Q: What does GGA-PBE give for monoclinic MgCdW2O8 in P2, no. 3?
A: The computed band gap is 3.09 eV.

Task: estimate the PET-MAD-S 1.6 (machine-learned potential) result for monoclinic NaAg4Cl5 in C2/m, no. 12 (remark: without LO-TO splitting).
Answer: highest zone-center phonon frequency 196 cm⁻¹

Task: estimate the SevenNet-0 (machine-learned potential) result for rhombohedral TiMo in R-3m, no. 166 (P = 1.5 GPa) (remark: doubtful: it relaxed to a cell whose proportions differ from the given one's by over 8%).
Answer: volume 16.5 Å³ per atom

Experiment gives unstrained BaTiO3 (tetragonal perovskite, P4mm) a highest zone-centre phonon of 520 cm⁻¹ (powder, 300 K, Raman spectroscopy).
Q: What does r²SCAN give for cubic BaTiO3 in Pm-3m (-2.4% uniaxial strain along [110], other dimensions held) (remark: without LO-TO splitting)?
A: The highest zone-center phonon frequency is 499 cm⁻¹.

Task: estimate the r²SCAN result for monoclinic GaAlSb2 in Cm, no. 8 (Cm ordered phase, 39% dissimilar pairs).
Answer: volume 29.2 Å³ per atom

Task: estimate the r²SCAN result for tetragonal SrPbHf2O6 in P4/mmm, no. 123 (remark: doubtful).
Answer: formation energy -3.27 eV per atom

Task: estimate the HSE result for tetragonal La2ScAlS6 in P4/mmm, no. 123.
Answer: computed smallest direct gap 2.060 eV

Task: estimate the PET-OMAD-S (machine-learned potential) result for a two-dimensional crystal of SnPtS3Se.
Answer: formation energy -0.44 eV per atom

Q: What does r2SCAN+rVV10 give for tetragonal PbZrO3 in P4mm, no. 99 (biaxial ε∥ = -1%, (001) plane)?
A: The mean electron effective mass is 0.33 electron masses.

Task: estimate the r²SCAN result for Hf3Ge2 in P4/mbm (+2.4% uniaxial strain along [110]).
Answer: mean transverse strain -0.667 %

Q: What does GGA-PBEsol give for Sr2TiMnO6 in P4/mmm (at 8 GPa) (remark: not the ground state)?
A: The volume is 10.9 Å³ per atom.

Experiment gives Si (Fd-3m) a shear modulus of 66.6 GPa (isotropic aggregate from single-crystal elastic constants), a Young's modulus of 170 GPa (single crystal, bulk value), a C11 of 166 GPa (diamond, ultrasonic wave propagation), a C12 of 64 GPa (single crystal, 300 K), a C44 of 79.6 GPa (single crystal, 298 K, adiabatic) and a Poisson's ratio of 0.28 (diamond cubic, 300 K, (100) orientation).
Task: estimate the GFN1-xTB (tight binding) result for diamond cubic Si in Fd-3m.
Answer: shear modulus (Hill average) 46.97 GPa, Young's modulus (Hill average) 118.8 GPa, elastic constant C11 129.3 GPa, elastic constant C12 61.36 GPa, elastic constant C44 58.38 GPa and Poisson's ratio (Hill average) 0.264

Task: estimate the revPBE result for trigonal WMoN2 in P3m1, no. 156.
Answer: formation energy -0.20 eV per atom

Q: What does GGA-PBE give for rhombohedral CoCu5Sn6 in R-3, no. 148?
A: The formation energy is -0.03 eV per atom.

Task: estimate the PET-OMAD-S (machine-learned potential) result for tetragonal RuPt2Ni in P4/mmm, no. 123.
Answer: lowest optical phonon at the zone centre (negative if imaginary) 108.5 cm⁻¹

Q: What does SCAN give for hexagonal ZrPt6Si6 in P6/mmm, no. 191 (P = 10 GPa)?
A: The computed band gap is 0.00 eV.